DFT (PBEsol) run on SrPbHf₂O₆ (P4₂/mcm) finished: conduction-band effective mass = 0.69 m₀
PET-OMat-S (machine-learned potential) run on wurtzite cadmium selenide (P6₃mc) finished: arithmetic mean of the Voigt and Reuss shear moduli = 15.83 GPa, Young's modulus E in the Hill approximation = 42.53 GPa, elastic tensor component C11 = 67.69 GPa, elastic tensor component C12 = 37.59 GPa, elastic tensor component C13 = 30.33 GPa, elastic tensor component C33 = 74.56 GPa [experiment: shear modulus = 15.3 GPa, Young's modulus = 50 GPa, C11 = 74.1 GPa, C12 = 46.1 GPa (wurtzite), C13 = 39.26 GPa (single crystal, 298 K), C33 = 83.55 GPa (hexagonal, single crystal, 298 K)]
PBE+U run on Sr2NiBi2O6 (Cmce) finished: maximum local spin moment = 1.680 μB
MACE-MPA-0+D3(BJ) (machine-learned potential) run on BaPbZr2O6 (Amm2) (remark: without LO-TO splitting) finished: maximum zone-center phonon frequency (no LO-TO splitting) = 722 1/cm
DFT (PBEsol) run on ordered In₀.₅Al₀.₅As₀.₅Sb₀.₅ (Pmm2), -1% isotropic strain within the (001) plane finished: atomic volume = 28.9 A^3/atom
PBEsol+D3(BJ) run on Ga2AlAs2Sb (I-4m2), +1% biaxial strain in the (001) plane finished: atomic volume = 24.7 A^3/atom
r2SCAN meta-GGA run on Ag₂CuIn (P3m1), at 5 gigapascals finished: atomic volume = 16.6 A^3/atom
DFT (PBEsol) run on Y₂TlAs₃ (P6̄m2) finished: mass density = 6.832 g/cm3, mean nearest-neighbour (NN) spacing = 2.880 Å, cell length a = 4.062 Å, c-axis length = 10.32 Å, avg. NN distance at the Tl site (6 neighbors) = 2.938 Å
DFT (PBE) run on Ag₃Zn₃Sn₂ (Pmm2) finished: longest Ag bond length in the first coordination shell = 3.343 Å
PET-MAD-S 1.6 (machine-learned potential) run on TiMoCSi (R3m) finished: bulk modulus = 180 GPa
vdW-DF2 run on CdI2-type MgI2 (P-3m1), -1.2% biaxial strain in the (0001) plane finished: conduction-band effective mass = 0.52 m₀
DFT (PBE) run on hafnium silicate (F4̄3m) (remark: doubtful) finished: atomic volume = 23.3 A^3/atom [experiment: HfSiO4 (I41/amd): volume = 10.73 Å³/atom (diffraction)]
MACE-MPA-0 (machine-learned potential) run on Sn3SSe2 (P-3m1) finished: atomic volume = 26.8 A^3/atom
MACE-MPA-0 (machine-learned potential) run on IrPt (R-3m), +1.5% biaxial strain in the (10-10) plane finished: atomic volume = 15.2 A^3/atom
DFT (PBE) run on HgBe4Te5 (I-4) finished: computed Eg = 1.98 eV
PET-MAD-S 1.6 (machine-learned potential) run on NaAlSSe (R3m), at the lattice parameters of AgAlSSe finished: lowest zone-center optical phonon frequency (negative if imaginary) = 48.88 1/cm